Calculated properties

1. AlCaHgLi in F-43m, #216: SevenNet-l3i5 (machine-learned potential) (remark: without LO-TO splitting) highest zone-center phonon 264 cm-1
2. HfO4Sn in R-3m, #166, pressurized to 5 GPa: DFT (PBEsol) lattice constant a 3.498 Å, lattice constant c 17.95 Å, density 9.463 g/cm³, mean distance to the nearest neighbour 2.159 Å, shortest distance from Sn to its first shell of neighbours 2.162 Å, longest distance from Sn to its first shell of neighbours 2.240 Å
3. rock-salt AgF: PBE+D3 volume 15.6 Å³/atom [expt.: volume 14.89 Å³/atom (diffraction)]
4. AlInNSb in Pmm2, #25: PET-MAD-S 1.6 (machine-learned potential) volume 20.7 Å³/atom